Relaxed structures from a DFT study of Nb on Sb's site in Sb2S3 (Pnma)

They can include metastable forms and reference structures, such as a clean host or a free molecule. Learned potentials proposed many of the starting structures, and made any amorphous part.

A periodic cell (NbS36Sb23, charge +2), relaxed in r2SCAN+rVV10 with forces of up to 0.11 eV/Å left:
60
Lattice="0 0 -11.2231 0 -11.4668 0 -11.522 0 0" pbc="T T T"
S -10.328 -0.847 -10.575
Sb -5.634 -6.98 -10.528
Sb -9.485 -6.873 -10.466
Sb -1.768 -7.027 -10.437
S -2.118 -1.451 -10.153
S -5.778 -1.524 -10.063
S -1.645 -9.424 -9.657
S -9.668 -9.224 -9.649
S -5.685 -9.259 -9.522
Sb -0.083 -2.291 -8.989
Sb -3.88 -2.662 -8.864
S -7.63 -6.327 -8.753
S -3.658 -6.425 -8.742
S -11.467 -6.288 -8.701
Sb -7.603 -2.517 -8.627
S -7.825 -0.435 -7.351
S -3.878 -0.585 -7.35
S -0.067 -0.453 -7.289
Sb -7.617 -8.329 -7.169
Sb -3.752 -8.399 -7.127
Sb -11.443 -8.304 -7.135
S -6 -3.357 -6.811
S -1.904 -3.449 -6.615
S -9.652 -3.457 -6.519
S -5.659 -7.23 -5.993
S -9.518 -7.173 -5.939
S -1.854 -7.252 -5.846
Sb -2.001 -1.19 -5.615
Sb -5.787 -1.146 -5.61
Sb -9.679 -1.184 -5.515
Sb -0.056 -4.521 -4.924
Sb -7.793 -4.57 -4.781
Sb -3.86 -4.634 -4.707
S -11.429 -10.018 -4.567
S -7.621 -10.012 -4.556
S -3.759 -10.077 -4.497
S -3.985 -2.299 -3.951
S -7.698 -2.303 -3.814
S -0.063 -2.315 -3.808
Sb -5.689 -8.95 -3.25
Sb -1.813 -8.965 -3.279
Sb -9.523 -8.857 -3.323
S -9.64 -5.212 -3.089
S -2.01 -5.195 -3.083
S -5.779 -5.254 -3.027
S -5.726 -10.994 -1.756
S -9.612 -10.846 -1.779
S -1.671 -10.954 -1.616
Sb -9.65 -3.163 -1.636
Sb -5.796 -3.249 -1.476
Sb -1.978 -3.172 -1.49
S -11.378 -8.072 -1.109
S -3.778 -8.09 -1.017
S -7.603 -8.032 -0.99
S -7.761 -4.256 -0.27
S -0.06 -4.256 -0.32
S -3.834 -4.357 -0.218
Nb -11.443 -10.203 -0.079
Sb -7.69 -10.321 -0.029
Sb -3.856 -10.342 -0.006

A periodic cell (NbS36Sb23), relaxed in r2SCAN+rVV10:
60
Lattice="0 0 -11.2231 0 -11.4668 0 -11.522 0 0" pbc="T T T"
S -10.463 -0.832 -10.855
Sb -5.73 -6.989 -10.547
Sb -1.88 -6.976 -10.54
Sb -9.595 -6.868 -10.465
S -2.203 -1.436 -10.198
S -5.965 -1.481 -10.117
S -1.718 -9.375 -9.685
S -9.734 -9.241 -9.659
S -5.758 -9.255 -9.528
Sb -3.996 -2.588 -8.991
Sb -11.205 -2.349 -9.029
S -3.726 -6.406 -8.768
S -7.706 -6.349 -8.763
Sb -7.915 -2.639 -8.769
S -11.517 -6.283 -8.74
S -7.744 -0.599 -7.322
S -3.882 -0.601 -7.324
S -11.423 -0.497 -7.307
Sb -7.654 -8.353 -7.192
Sb -3.779 -8.361 -7.156
Sb -11.482 -8.285 -7.15
S -5.762 -3.524 -6.475
S -1.889 -3.507 -6.541
S -9.565 -3.48 -6.446
S -9.557 -7.157 -5.984
S -5.704 -7.221 -6.017
S -1.886 -7.191 -5.897
Sb -5.729 -1.237 -5.58
Sb -1.928 -1.243 -5.627
Sb -9.587 -1.181 -5.535
Sb -7.624 -4.575 -4.785
Sb -3.778 -4.561 -4.762
Sb -0.036 -4.57 -4.751
S -11.484 -9.951 -4.57
S -7.661 -9.971 -4.567
S -3.785 -10.04 -4.514
S -3.82 -2.273 -3.805
S 0 -2.306 -3.764
S -7.637 -2.36 -3.703
Sb -5.725 -8.929 -3.275
Sb -1.869 -8.906 -3.264
Sb -9.569 -8.779 -3.341
S -9.61 -5.259 -3.033
S -5.705 -5.253 -3.005
S -1.906 -5.17 -2.985
S -5.754 -10.984 -1.792
S -9.669 -10.77 -1.824
S -1.753 -10.912 -1.645
Sb -9.589 -3.216 -1.639
Sb -5.768 -3.233 -1.498
Sb -1.911 -3.107 -1.38
S -11.439 -8.032 -1.133
S -3.821 -8.078 -1.009
S -7.634 -8.032 -1.018
S -7.691 -4.295 -0.25
S -3.798 -4.346 -0.203
S -11.463 -4.233 -0.197
Sb -7.699 -10.334 -0.089
Sb -3.822 -10.403 -0.023
Nb -11.487 -10.166 -0.03

A periodic cell (NbS36Sb23, atomic moments summing to 1.2 μB), relaxed in r2SCAN+rVV10:
60
Lattice="0 0 -11.2231 0 -11.4668 0 -11.522 0 0" pbc="T T T"
Sb -3.837 -10.361 -11.22
Nb -11.485 -10.299 -11.208
Sb -1.823 -7.002 -10.552
S -10.284 -0.932 -10.647
Sb -5.702 -6.954 -10.478
Sb -9.593 -6.89 -10.543
S -5.813 -1.509 -10.079
S -2.083 -1.435 -10.129
S -1.726 -9.337 -9.63
S -9.699 -9.209 -9.611
S -5.727 -9.208 -9.469
Sb -0.004 -2.331 -9.013
Sb -3.903 -2.616 -8.857
S -3.706 -6.372 -8.754
S -11.501 -6.267 -8.762
S -7.67 -6.303 -8.76
Sb -7.713 -2.548 -8.786
S -3.868 -0.578 -7.322
S -11.521 -0.481 -7.305
S -7.745 -0.529 -7.333
Sb -11.468 -8.263 -7.19
Sb -7.64 -8.298 -7.223
Sb -3.775 -8.334 -7.171
S -5.835 -3.451 -6.612
S -1.888 -3.452 -6.589
S -9.609 -3.466 -6.512
S -9.542 -7.157 -5.96
S -5.689 -7.232 -5.972
S -1.869 -7.202 -5.893
Sb -5.764 -1.201 -5.578
Sb -1.956 -1.198 -5.594
Sb -9.62 -1.181 -5.549
Sb -0.035 -4.554 -4.856
Sb -7.733 -4.567 -4.816
Sb -3.857 -4.587 -4.793
S -3.768 -10.085 -4.496
S -11.475 -10.013 -4.546
S -7.663 -10.023 -4.549
S -3.871 -2.293 -3.864
S -7.674 -2.322 -3.788
S -0.023 -2.313 -3.803
Sb -5.722 -8.981 -3.269
Sb -9.567 -8.861 -3.304
Sb -1.853 -8.966 -3.237
S -9.623 -5.226 -3.076
S -1.956 -5.193 -3.067
S -5.739 -5.232 -3.05
S -5.747 -11 -1.762
S -9.623 -10.844 -1.765
S -1.776 -10.947 -1.607
Sb -9.611 -3.176 -1.633
Sb -5.759 -3.228 -1.508
Sb -1.93 -3.18 -1.516
S -11.415 -8.069 -1.046
S -3.817 -8.094 -1
S -7.62 -8.032 -1.005
S -11.511 -4.256 -0.284
S -7.703 -4.27 -0.289
S -3.811 -4.328 -0.233
Sb -7.728 -10.311 -0.043

A periodic cell (NbS36Sb23, charge -2, atomic moments summing to 1.3 μB), relaxed in r2SCAN+rVV10 with forces of up to 0.14 eV/Å left:
60
Lattice="0 0 -11.2231 0 -11.4668 0 -11.522 0 0" pbc="T T T"
S -10.537 -0.909 -10.817
Sb -1.763 -6.908 -10.673
Sb -9.527 -6.874 -10.608
Sb -5.619 -6.949 -10.517
S -2.347 -1.425 -10.222
S -6.076 -1.487 -10.081
S -1.665 -9.278 -9.743
S -9.645 -9.177 -9.688
S -5.7 -9.186 -9.49
Sb -4.093 -2.625 -9.032
Sb -11.089 -2.468 -9.014
S -3.681 -6.356 -8.788
S -7.653 -6.291 -8.799
S -11.452 -6.246 -8.821
Sb -7.956 -2.771 -8.701
Sb -7.603 -8.291 -7.289
Sb -11.431 -8.247 -7.281
S -7.821 -0.662 -7.324
S -11.436 -0.578 -7.313
S -3.933 -0.63 -7.327
Sb -3.753 -8.32 -7.242
S -1.954 -3.553 -6.498
S -5.804 -3.558 -6.413
S -9.608 -3.521 -6.351
S -5.666 -7.216 -6.027
S -1.836 -7.186 -5.964
S -9.519 -7.148 -6.022
Sb -5.777 -1.259 -5.58
Sb -1.976 -1.267 -5.648
Sb -9.648 -1.181 -5.524
Sb -7.728 -4.602 -4.709
Sb -3.868 -4.58 -4.696
Sb -0.148 -4.591 -4.686
S -3.74 -10.052 -4.558
S -11.453 -9.961 -4.587
S -7.634 -9.984 -4.632
S -3.878 -2.262 -3.79
S -7.683 -2.354 -3.671
S -0.077 -2.302 -3.745
Sb -9.519 -8.818 -3.38
Sb -5.687 -8.975 -3.311
Sb -1.844 -8.881 -3.321
S -9.665 -5.218 -2.978
S -5.759 -5.214 -2.921
S -1.986 -5.143 -2.918
S -9.542 -10.806 -1.867
S -5.709 -10.988 -1.83
S -1.74 -10.867 -1.711
Sb -9.674 -3.111 -1.623
Sb -5.85 -3.142 -1.476
Sb -1.983 -3.011 -1.297
S -7.554 -8.011 -1.066
S -3.781 -8.028 -1.053
S -11.437 -7.88 -1.144
S -3.882 -4.293 -0.196
S -11.513 -4.208 -0.204
S -7.781 -4.211 -0.24
Sb -7.639 -10.316 -0.138
Nb -11.363 -10.181 -0.137
Sb -3.637 -10.348 -0.013

A periodic cell (NbS36Sb23, charge -1, atomic moments summing to 0.7 μB), relaxed in r2SCAN+rVV10:
60
Lattice="0 0 -11.2231 0 -11.4668 0 -11.522 0 0" pbc="T T T"
S -10.39 -0.876 -10.844
Sb -1.882 -6.981 -10.59
Sb -9.631 -6.88 -10.556
Sb -5.737 -6.968 -10.51
S -2.224 -1.392 -10.26
S -5.977 -1.501 -10.1
S -1.753 -9.328 -9.674
S -9.749 -9.214 -9.653
S -5.768 -9.207 -9.475
Sb -3.972 -2.569 -9.021
Sb -11.036 -2.404 -9.012
S -3.728 -6.369 -8.776
S -7.716 -6.327 -8.776
S -0.002 -6.278 -8.783
Sb -7.888 -2.743 -8.703
S -7.743 -0.64 -7.329
S -3.863 -0.599 -7.33
S -11.367 -0.539 -7.313
Sb -11.485 -8.267 -7.201
Sb -7.655 -8.321 -7.242
Sb -3.791 -8.329 -7.192
S -5.731 -3.54 -6.453
S -1.881 -3.527 -6.533
S -9.546 -3.501 -6.405
S -9.563 -7.152 -5.993
S -5.71 -7.219 -6.009
S -1.886 -7.182 -5.92
Sb -1.911 -1.262 -5.627
Sb -5.716 -1.243 -5.591
Sb -9.573 -1.181 -5.522
Sb -7.633 -4.594 -4.752
Sb -3.793 -4.574 -4.732
Sb -0.075 -4.584 -4.74
S -11.504 -9.962 -4.558
S -7.684 -9.99 -4.578
S -3.789 -10.049 -4.52
S -3.807 -2.266 -3.806
S -0.004 -2.307 -3.772
S -7.617 -2.362 -3.697
Sb -9.585 -8.795 -3.351
Sb -5.74 -8.968 -3.273
Sb -1.892 -8.892 -3.265
S -9.604 -5.256 -3.022
S -5.691 -5.224 -2.968
S -1.904 -5.168 -2.961
S -5.777 -10.998 -1.789
S -9.644 -10.775 -1.819
S -1.821 -10.9 -1.658
Sb -9.594 -3.193 -1.644
Sb -5.764 -3.177 -1.47
Sb -1.903 -3.071 -1.358
S -11.45 -8.026 -1.096
S -3.845 -8.077 -1.018
S -7.63 -8.019 -1.025
S -7.699 -4.252 -0.251
S -3.792 -4.319 -0.206
S -11.447 -4.237 -0.21
Sb -7.757 -10.312 -0.076
Sb -3.82 -10.404 -0.012
Nb -0.002 -10.258 -0.037

A periodic cell (NbS36Sb23, charge +1, atomic moments summing to 0.7 μB), relaxed in r2SCAN+rVV10 with forces of up to 0.15 eV/Å left:
60
Lattice="0 0 -11.2231 0 -11.4668 0 -11.522 0 0" pbc="T T T"
Sb -3.774 -10.329 -11.208
Sb -1.76 -6.984 -10.554
Sb -5.635 -6.973 -10.489
Sb -9.513 -6.911 -10.515
S -10.263 -0.949 -10.538
S -2.11 -1.457 -10.159
S -5.797 -1.522 -10.061
S -1.63 -9.364 -9.692
S -9.648 -9.247 -9.659
S -5.687 -9.256 -9.513
Sb -0.069 -2.329 -8.988
Sb -3.893 -2.654 -8.878
S -3.684 -6.422 -8.757
S -11.455 -6.285 -8.754
S -7.631 -6.331 -8.763
Sb -7.624 -2.521 -8.629
S -3.89 -0.588 -7.353
S -7.841 -0.431 -7.354
S -0.092 -0.475 -7.301
Sb -3.756 -8.377 -7.151
Sb -11.444 -8.277 -7.181
Sb -7.62 -8.316 -7.176
S -6.007 -3.359 -6.805
S -1.949 -3.466 -6.572
S -9.674 -3.449 -6.52
S -9.521 -7.161 -5.956
S -5.665 -7.237 -5.978
S -1.849 -7.229 -5.887
Sb -2.026 -1.188 -5.608
Sb -5.826 -1.136 -5.614
Sb -9.716 -1.171 -5.526
Sb -0.08 -4.534 -4.889
Sb -7.815 -4.569 -4.777
Sb -3.874 -4.623 -4.72
S -11.431 -10.003 -4.564
S -7.621 -10.016 -4.557
S -3.748 -10.084 -4.513
S -4.008 -2.292 -3.942
S -7.72 -2.291 -3.826
S -0.078 -2.308 -3.807
Sb -5.688 -8.979 -3.263
Sb -1.806 -8.965 -3.265
Sb -9.532 -8.856 -3.282
S -9.655 -5.199 -3.077
S -2.029 -5.192 -3.076
S -5.808 -5.236 -3.024
S -5.692 -11.002 -1.757
S -9.596 -10.876 -1.782
S -1.692 -10.979 -1.648
Sb -9.67 -3.131 -1.608
Sb -5.834 -3.224 -1.492
Sb -1.997 -3.16 -1.474
S -11.401 -8.036 -1.095
S -7.592 -8.063 -1.017
S -3.764 -8.085 -1.019
S -0.068 -4.265 -0.332
S -7.778 -4.239 -0.265
S -3.868 -4.337 -0.234
Nb -11.412 -10.275 -0.106
Sb -7.651 -10.336 -0.036

A periodic cell (NbS36Sb23, charge -4, atomic moments summing to 1.3 μB), relaxed in r2SCAN+rVV10 with forces of up to 0.16 eV/Å left:
60
Lattice="0 0 -11.2231 0 -11.4668 0 -11.522 0 0" pbc="T T T"
S -10.494 -0.894 -10.852
Sb -1.736 -6.854 -10.467
Sb -9.554 -6.777 -10.493
Sb -5.739 -6.925 -10.375
S -2.287 -1.41 -10.215
S -6.037 -1.489 -10.106
S -1.705 -9.291 -9.822
S -9.665 -9.178 -9.847
S -5.691 -9.248 -9.631
Sb -4.051 -2.623 -9.073
Sb -11.083 -2.536 -9.142
S -7.676 -6.363 -8.801
S -11.447 -6.287 -8.841
Sb -7.943 -2.852 -8.791
S -3.722 -6.345 -8.741
S -7.804 -0.709 -7.396
S -11.451 -0.609 -7.362
S -3.92 -0.641 -7.337
Sb -10.899 -8.986 -6.922
Sb -3.755 -8.199 -6.882
Sb -7.986 -8.752 -6.823
S -1.941 -3.546 -6.508
S -5.797 -3.554 -6.435
S -9.605 -3.528 -6.401
S -9.55 -7.045 -5.977
S -5.617 -7.08 -5.813
S -1.935 -7.08 -5.725
Sb -5.766 -1.261 -5.577
Sb -2.039 -1.271 -5.609
Sb -9.648 -1.162 -5.626
Sb -3.907 -4.691 -4.742
Sb -7.754 -4.603 -4.736
Sb -0.193 -4.591 -4.697
S -11.39 -9.957 -4.59
S -7.714 -9.981 -4.602
S -3.749 -10.027 -4.57
S -0.077 -2.288 -3.774
S -3.873 -2.248 -3.827
S -7.662 -2.334 -3.72
Sb -1.907 -8.749 -3.358
Sb -5.627 -8.853 -3.236
Sb -9.541 -8.693 -3.179
S -9.649 -5.163 -2.982
S -5.766 -5.192 -2.917
S -1.988 -5.095 -2.902
S -5.753 -10.999 -1.934
S -9.552 -10.789 -1.905
S -1.709 -10.892 -1.835
Sb -9.666 -3.007 -1.693
Sb -5.82 -3.084 -1.513
S -3.796 -8.07 -1.285
S -11.466 -7.881 -1.276
Sb -1.996 -2.934 -1.346
S -7.55 -8.024 -1.187
S -11.486 -4.13 -0.274
S -7.769 -4.121 -0.29
Sb -3.602 -10.317 -0.154
Nb -11.388 -10.165 -0.221
S -3.869 -4.244 -0.225
Sb -7.559 -10.285 -0.134

A periodic cell (NbS36Sb23, charge -3, atomic moments summing to 0.7 μB), relaxed in r2SCAN+rVV10 with forces of up to 0.11 eV/Å left:
60
Lattice="0 0 -11.2231 0 -11.4668 0 -11.522 0 0" pbc="T T T"
S -10.537 -0.849 -10.869
Sb -9.549 -6.795 -10.461
Sb -5.735 -6.929 -10.403
Sb -1.735 -6.853 -10.45
S -2.317 -1.388 -10.222
S -6.065 -1.474 -10.113
S -9.691 -9.214 -9.869
S -1.669 -9.319 -9.844
S -5.676 -9.279 -9.663
Sb -4.068 -2.602 -9.077
Sb -11.101 -2.478 -9.135
S -7.668 -6.401 -8.798
S -11.448 -6.301 -8.814
Sb -7.961 -2.821 -8.793
S -3.714 -6.382 -8.733
S -7.801 -0.699 -7.378
S -11.457 -0.582 -7.343
S -3.927 -0.636 -7.326
Sb -10.91 -8.987 -6.919
Sb -3.769 -8.254 -6.876
Sb -7.993 -8.773 -6.82
S -1.939 -3.545 -6.514
S -5.799 -3.556 -6.434
S -9.609 -3.523 -6.407
S -9.546 -7.054 -5.97
S -5.612 -7.113 -5.808
S -1.945 -7.127 -5.69
Sb -5.766 -1.262 -5.578
Sb -2.03 -1.277 -5.608
Sb -9.644 -1.17 -5.608
Sb -3.905 -4.664 -4.725
Sb -7.741 -4.599 -4.747
Sb -0.178 -4.583 -4.702
S -7.71 -9.991 -4.588
S -11.378 -9.944 -4.591
S -3.746 -10.022 -4.545
S -0.07 -2.288 -3.767
S -3.871 -2.249 -3.814
S -7.671 -2.339 -3.712
Sb -1.893 -8.688 -3.425
Sb -5.629 -8.824 -3.253
Sb -9.526 -8.664 -3.206
S -9.649 -5.175 -2.984
S -5.768 -5.201 -2.922
S -1.978 -5.101 -2.904
S -5.741 -10.985 -1.922
S -9.594 -10.763 -1.912
S -1.663 -10.89 -1.819
Sb -9.655 -3.048 -1.687
Sb -5.822 -3.103 -1.509
S -3.791 -8.043 -1.293
S -11.446 -7.889 -1.294
Sb -1.991 -2.949 -1.349
S -7.558 -8.024 -1.166
Nb -11.401 -10.134 -0.278
S -7.762 -4.152 -0.28
S -11.494 -4.125 -0.251
Sb -3.616 -10.284 -0.174
S -3.87 -4.249 -0.216
Sb -7.524 -10.293 -0.137

A periodic cell (NbS36Sb23, charge +2), relaxed in r2SCAN+rVV10 with forces of up to 0.18 eV/Å left:
60
Lattice="0 0 -11.2231 0 -11.4668 0 -11.522 0 0" pbc="T T T"
Sb -3.904 -10.336 -11.206
Sb -9.487 -6.863 -10.509
Sb -2.048 -6.848 -10.498
Sb -5.766 -6.833 -10.353
S -5.789 -1.453 -10.21
S -9.619 -1.41 -10.218
S -1.962 -1.42 -10.216
S -5.763 -9.125 -9.361
S -9.822 -8.982 -9.181
S -1.693 -8.975 -9.164
Sb -7.713 -2.514 -8.92
Sb -3.853 -2.522 -8.916
Sb -0.024 -2.446 -8.933
S -11.487 -5.863 -8.674
S -7.681 -6.238 -8.617
S -3.854 -6.236 -8.62
Nb -11.512 -7.822 -7.614
S -7.7 -0.511 -7.388
S -3.858 -0.517 -7.394
S -0.015 -0.455 -7.377
Sb -7.69 -8.396 -7.298
Sb -3.812 -8.385 -7.277
S -9.612 -3.43 -6.666
S -5.77 -3.448 -6.675
S -1.922 -3.434 -6.676
S -1.748 -7.45 -6.064
S -9.765 -7.544 -6.027
S -5.749 -7.32 -5.91
Sb -9.622 -1.183 -5.653
Sb -1.939 -1.189 -5.663
Sb -5.779 -1.208 -5.635
Sb -11.517 -4.589 -4.895
Sb -7.688 -4.578 -4.939
Sb -3.835 -4.576 -4.933
S -7.675 -10.067 -4.48
S -3.86 -10.059 -4.509
S -0.008 -10.19 -4.365
S -7.675 -2.337 -3.913
S -3.867 -2.337 -3.91
S -0.011 -2.336 -3.899
Sb -5.767 -8.752 -3.543
Sb -9.638 -8.964 -3.257
Sb -1.891 -8.969 -3.278
S -9.594 -5.254 -3.174
S -5.763 -5.261 -3.184
S -1.924 -5.252 -3.175
S -9.567 -10.95 -1.68
S -1.972 -10.929 -1.675
S -5.745 -10.846 -1.672
Sb -5.752 -3.305 -1.605
Sb -9.594 -3.236 -1.642
Sb -1.913 -3.238 -1.642
S -7.715 -7.992 -0.851
S 0 -8.005 -0.949
S -3.805 -7.978 -0.813
S -11.509 -4.289 -0.385
S -7.697 -4.364 -0.32
S -3.796 -4.378 -0.324
Sb -11.521 -10.289 -0.013
Sb -7.608 -10.342 -0.008

A periodic cell (NbS36Sb23, atomic moments summing to 1.4 μB), relaxed in r2SCAN+rVV10 with forces of up to 0.14 eV/Å left:
60
Lattice="0 0 -11.2231 0 -11.4668 0 -11.522 0 0" pbc="T T T"
Sb -5.749 -6.937 -10.484
Sb -9.66 -6.922 -10.199
Sb -1.833 -6.91 -10.208
S -9.61 -1.425 -10.222
S -5.792 -1.445 -10.196
S -1.966 -1.417 -10.223
S -5.752 -9.254 -9.595
S -1.797 -9.162 -9.167
S -9.713 -9.161 -9.129
Sb -7.716 -2.536 -8.927
Sb -3.854 -2.529 -8.928
Sb -0.023 -2.441 -8.949
S -7.586 -6.296 -8.615
S -3.915 -6.272 -8.628
S -11.518 -6.349 -8.454
S -7.697 -0.524 -7.399
S -3.862 -0.519 -7.398
S -0.014 -0.388 -7.402
Nb -0.012 -8.632 -7.246
Sb -7.642 -8.342 -7.141
Sb -3.842 -8.302 -7.127
S -9.624 -3.399 -6.654
S -5.77 -3.435 -6.641
S -1.914 -3.388 -6.649
S -9.617 -7.421 -5.971
S -1.889 -7.353 -5.965
S -5.747 -7.188 -5.775
Sb -5.79 -1.173 -5.663
Sb -9.618 -1.154 -5.627
Sb -1.951 -1.141 -5.627
S -0.014 -9.858 -4.896
Sb -7.675 -4.567 -4.9
Sb -3.84 -4.554 -4.888
Sb -0.004 -4.562 -4.926
S -7.645 -10.052 -4.488
S -3.893 -10.022 -4.491
S -7.707 -2.293 -3.914
S -3.837 -2.279 -3.907
S -0.009 -2.299 -3.916
Sb -9.603 -8.817 -3.488
Sb -1.939 -8.818 -3.453
Sb -5.782 -8.783 -3.358
S -9.613 -5.222 -3.159
S -1.91 -5.207 -3.154
S -5.761 -5.176 -3.142
S -9.682 -10.901 -1.914
S -1.833 -10.893 -1.902
S -5.767 -10.896 -1.755
Sb -9.599 -3.242 -1.587
Sb -5.754 -3.193 -1.564
Sb -1.91 -3.222 -1.579
S -7.766 -7.995 -0.955
S -3.746 -7.991 -0.972
S -11.513 -7.955 -0.87
S -11.515 -4.315 -0.29
S -7.663 -4.325 -0.33
S -3.83 -4.317 -0.33
Sb -11.52 -10.304 -0.192
Sb -7.672 -10.283 -0.115
Sb -3.869 -10.264 -0.08

A periodic cell (NbS36Sb23, charge -2, atomic moments summing to 1.3 μB), relaxed in r2SCAN+rVV10 with forces of up to 0.17 eV/Å left:
60
Lattice="0 0 -11.2231 0 -11.4668 0 -11.522 0 0" pbc="T T T"
Sb -5.867 -6.987 -10.435
Sb -1.877 -6.909 -10.27
Sb -9.677 -6.935 -10.157
S -9.633 -1.558 -10.199
S -5.797 -1.566 -10.155
S -1.943 -1.621 -10.184
S -5.851 -9.285 -9.48
S -9.74 -9.105 -8.946
S -1.759 -9.058 -8.947
Sb -11.516 -2.689 -8.894
Sb -3.864 -2.664 -8.869
Sb -7.729 -2.647 -8.893
S -7.588 -6.276 -8.568
S -3.963 -6.271 -8.638
S -0.011 -6.183 -8.459
S -7.696 -0.565 -7.451
S -0.012 -0.596 -7.497
S -3.832 -0.591 -7.449
Sb -3.811 -8.358 -7.307
Nb -11.477 -8.381 -7.194
Sb -7.717 -8.399 -7.051
S -9.609 -3.414 -6.627
S -5.772 -3.432 -6.64
S -1.911 -3.444 -6.644
S -1.982 -7.225 -5.985
S -9.565 -7.217 -5.906
S -5.702 -7.099 -5.823
Sb -1.876 -1.155 -5.694
Sb -9.563 -1.055 -5.677
Sb -5.742 -1.175 -5.636
S -11.497 -9.86 -5.168
Sb -11.501 -4.539 -4.88
Sb -7.719 -4.538 -4.898
Sb -3.847 -4.565 -4.831
S -7.789 -10.078 -4.668
S -3.884 -10.109 -4.626
S -3.853 -2.258 -3.911
S -0.014 -2.283 -3.894
S -7.69 -2.244 -3.929
Sb -9.686 -8.942 -3.697
Sb -5.328 -8.312 -3.651
Sb -2.416 -8.309 -3.694
S -9.594 -5.181 -3.14
S -1.918 -5.17 -3.129
S -5.777 -5.139 -3.112
S -9.778 -10.97 -1.976
S -1.918 -10.961 -1.816
S -5.628 -10.895 -1.688
Sb -9.588 -3.177 -1.562
Sb -5.751 -3.162 -1.5
Sb -1.904 -3.159 -1.488
S -7.823 -8.028 -0.855
S -3.671 -8.053 -0.7
S -0.005 -7.991 -0.734
S -11.493 -4.361 -0.368
Sb -0.001 -10.42 -0.283
S -3.826 -4.362 -0.334
S -7.672 -4.344 -0.336
Sb -3.733 -10.438 -0.096
Sb -7.48 -10.314 -0.083

A periodic cell (NbS36Sb23, charge -1, atomic moments summing to 0.7 μB), relaxed in r2SCAN+rVV10 with forces of up to 0.13 eV/Å left:
60
Lattice="0 0 -11.2231 0 -11.4668 0 -11.522 0 0" pbc="T T T"
Sb -5.864 -6.969 -10.394
Sb -1.874 -6.922 -10.3
Sb -9.67 -6.932 -10.177
S -5.799 -1.554 -10.161
S -1.946 -1.609 -10.189
S -9.637 -1.542 -10.205
S -5.849 -9.268 -9.421
S -9.772 -9.126 -8.926
S -1.725 -9.074 -8.946
Sb -3.863 -2.651 -8.872
Sb 0 -2.672 -8.912
Sb -7.73 -2.633 -8.905
S -7.623 -6.279 -8.553
S -3.937 -6.274 -8.63
S -0.01 -6.199 -8.442
S -0.016 -0.601 -7.491
S -7.699 -0.558 -7.444
S -3.836 -0.582 -7.444
Nb -11.451 -8.405 -7.285
Sb -3.794 -8.35 -7.297
Sb -7.723 -8.399 -7.019
S -9.611 -3.416 -6.621
S -5.772 -3.43 -6.637
S -1.916 -3.445 -6.64
S -1.937 -7.23 -5.983
S -9.619 -7.207 -5.924
S -5.698 -7.138 -5.849
Sb -1.887 -1.161 -5.693
Sb -9.564 -1.077 -5.678
Sb -5.743 -1.172 -5.64
S -11.48 -9.832 -5.243
Sb -11.501 -4.527 -4.867
Sb -7.713 -4.526 -4.896
Sb -3.845 -4.552 -4.837
S -3.881 -10.115 -4.623
S -7.779 -10.039 -4.646
S -3.853 -2.261 -3.905
S -0.016 -2.278 -3.876
S -7.691 -2.243 -3.922
Sb -9.698 -8.925 -3.702
Sb -2.397 -8.325 -3.697
Sb -5.313 -8.323 -3.637
S -9.59 -5.189 -3.139
S -5.78 -5.153 -3.119
S -1.922 -5.18 -3.128
S -9.782 -10.968 -1.988
S -1.923 -10.961 -1.823
S -5.636 -10.881 -1.682
Sb -9.591 -3.189 -1.569
Sb -5.751 -3.187 -1.502
Sb -1.906 -3.177 -1.503
S -7.823 -8.019 -0.826
S -3.682 -8.05 -0.683
S -0.002 -7.99 -0.747
S -11.492 -4.364 -0.36
Sb -0.009 -10.423 -0.309
S -3.828 -4.367 -0.324
S -7.676 -4.348 -0.323
Sb -3.739 -10.444 -0.099
Sb -7.48 -10.311 -0.071

A periodic cell (NbS36Sb23, charge -1, atomic moments summing to 1.9 μB), relaxed in r2SCAN+rVV10 with forces of up to 0.19 eV/Å left:
60
Lattice="0 0 -11.2231 0 -11.4668 0 -11.522 0 0" pbc="T T T"
Sb -5.763 -6.938 -10.47
Sb -9.67 -6.873 -10.208
Sb -1.855 -6.872 -10.236
S -9.625 -1.508 -10.222
S -5.78 -1.464 -10.219
S -1.935 -1.504 -10.22
S -5.777 -9.239 -9.536
S -1.782 -9.074 -9.105
S -9.745 -9.065 -9.033
Sb -7.697 -2.572 -8.96
Sb -3.853 -2.571 -8.954
Sb -0.016 -2.638 -8.955
S -7.596 -6.262 -8.582
S -3.932 -6.251 -8.608
S -0.013 -6.195 -8.539
S -0.002 -0.573 -7.487
S -7.685 -0.547 -7.439
S -3.838 -0.547 -7.442
Nb -0.028 -8.357 -7.123
Sb -7.72 -8.316 -7.149
Sb -3.851 -8.286 -7.128
S -5.752 -3.455 -6.654
S -1.913 -3.456 -6.674
S -9.597 -3.446 -6.671
S -9.605 -7.306 -5.88
S -1.972 -7.258 -5.877
S -5.75 -7.205 -5.749
Sb -9.613 -1.166 -5.715
Sb -5.753 -1.203 -5.667
Sb -1.889 -1.174 -5.718
S -0.056 -9.895 -5.018
Sb -11.501 -4.584 -4.91
Sb -7.661 -4.589 -4.898
Sb -3.824 -4.581 -4.892
S -3.893 -10.063 -4.487
S -7.669 -10.045 -4.465
S -11.518 -2.307 -3.943
S -7.682 -2.298 -3.938
S -3.834 -2.293 -3.924
Sb -9.626 -8.842 -3.482
Sb -1.933 -8.842 -3.515
Sb -5.767 -8.776 -3.397
S -9.586 -5.211 -3.155
S -1.904 -5.211 -3.152
S -5.75 -5.194 -3.131
S -9.708 -10.895 -1.868
S -1.843 -10.881 -1.841
S -5.759 -10.875 -1.703
Sb -9.577 -3.207 -1.594
Sb -5.739 -3.189 -1.593
Sb -1.899 -3.206 -1.604
S -7.77 -7.997 -0.941
S -3.778 -7.984 -0.9
S -11.514 -7.935 -0.826
S -11.494 -4.338 -0.375
S -7.652 -4.325 -0.353
S -3.82 -4.323 -0.358
Sb -7.68 -10.275 -0.099
Sb -0.025 -10.282 -0.138
Sb -3.873 -10.253 -0.005
